{"formula": "BePbN2", "sg": "I-42d", "xc": "DFT-LDA", "volume [Å3/atom]": 11.6}
{"formula": "NaCl2", "sg": "C2/m", "xc": "BEEF-vdW", "volume [Å3/atom]": 27.0}
{"formula": "gamma′-Ni3Al", "sg": "Pm-3m", "xc": "EAM (force field)", "volume [Å3/atom]": 11.0}
{"formula": "SrCaRh2Zn", "sg": "Imm2", "xc": "r2SCAN meta-GGA", "volume [Å3/atom]": 21.2}
{"formula": "CdSnPAs", "sg": "R3m", "xc": "r2SCAN meta-GGA", "volume [Å3/atom]": 27.2}
{"formula": "Ti2NbCoIr2Al6", "sg": "Amm2", "xc": "HSE06 hybrid DFT", "volume [Å3/atom]": 14.4}
{"formula": "NbCo", "sg": "P2/m", "xc": "HISS", "volume [Å3/atom]": 13.7}
{"formula": "AgInGeSe4", "sg": "I-4", "case": "+1.5% uniaxial strain along [001]", "xc": "AM05", "volume [Å3/atom]": 26.3}
{"formula": "Pt2Al", "sg": "Fm-3m", "xc": "HSE12s", "volume [Å3/atom]": 15.8}
{"formula": "Cs2NaSbBr6", "sg": "Fm-3m", "xc": "WC", "volume [Å3/atom]": 36.0}
{"formula": "NaBaAgSnTe4", "sg": "I-4", "xc": "DFT (PBEsol)", "volume [Å3/atom]": 34.1}
{"formula": "CaScCu2Pb2", "sg": "P-3m1", "xc": "DFT (PBEsol)", "volume [Å3/atom]": 21.4}
{"formula": "hexagonal La2O3", "sg": "P-3m1", "xc": "optB88-vdW", "volume [Å3/atom]": 16.5, "measured": "La2O3 (Ia-3): volume 18.62 Å³/atom (diffraction)"}
{"formula": "CsRbGa2S4", "sg": "C2", "xc": "vdW-DF2", "volume [Å3/atom]": 32.0}
{"formula": "K2SrCd2S4", "sg": "C2/m", "xc": "SG4", "volume [Å3/atom]": 26.9}
{"formula": "α-cristobalite SiO2", "sg": "P41212", "xc": "rigid-ion Morse (force field)", "volume [Å3/atom]": 13.3, "measured": "volume 14.27 Å³/atom (296 K, diffraction)"}
{"formula": "SnSi3Ge4", "sg": "P3m1", "case": "at 1 GPa", "xc": "MS-PBEl", "volume [Å3/atom]": 23.0}
{"formula": "CsRbMg2Sb2", "sg": "P4mm", "xc": "vdW-DF-cx", "volume [Å3/atom]": 34.9}
{"formula": "NaCl-type gallium nitride", "case": "+3% biaxial strain in the (110) plane", "xc": "r2SCAN+D4", "volume [Å3/atom]": 9.8, "measured": "unstrained GaN (P63mc): volume 11.52 Å³/atom (diffraction)"}
{"formula": "In2TeS", "sg": "Pmn21", "case": "+2% uniaxial strain along [001]", "xc": "DFT (PBEsol)", "remark": "doubtful: it relaxed to a cell whose proportions differ from the given one's by over 8%", "volume [Å3/atom]": 27.3}
{"formula": "CaPtAs2O8", "sg": "C2/m", "case": "+2% biaxial strain in the (001) plane", "xc": "DFT (PBEsol)", "volume [Å3/atom]": 13.2}
{"formula": "In2SnBi2", "sg": "C2/m", "case": "+1% biaxial strain in the (100) plane", "xc": "r2SCAN meta-GGA", "volume [Å3/atom]": 29.9}
{"formula": "GeSi11C2", "sg": "R3m", "case": "-2.4% uniaxial strain along [0001]", "xc": "DFT (PBEsol)", "volume [Å3/atom]": 17.1}
{"formula": "Mg3CuAg2", "sg": "P4/mmm", "xc": "HSE06 hybrid DFT", "volume [Å3/atom]": 17.6}
{"formula": "In4GaP3Sb2", "sg": "R3m", "case": "at 2 GPa", "xc": "HISS", "volume [Å3/atom]": 26.8}
{"formula": "ZrRu3B", "sg": "Pm-3m", "xc": "HSE06 hybrid DFT", "volume [Å3/atom]": 13.6}
{"formula": "TaMo", "sg": "C2/m", "xc": "r2SCAN meta-GGA", "volume [Å3/atom]": 16.7}
{"formula": "La3As2Se", "sg": "C2/m", "xc": "DFT (PBEsol)", "volume [Å3/atom]": 28.1}
{"formula": "LiLa2NbO6", "sg": "R3", "xc": "MACE-MPA-0 (machine-learned potential)", "volume [Å3/atom]": 13.3}
{"formula": "PbAl2S4", "sg": "I422", "xc": "PBEsol+SOC", "volume [Å3/atom]": 22.4}
{"formula": "PdCuIn4", "sg": "P4/mmm", "xc": "DFT (PBEsol)", "volume [Å3/atom]": 20.9}
{"formula": "TiNb2Mo5", "sg": "I4/mmm", "xc": "BEEF-vdW", "volume [Å3/atom]": 16.4}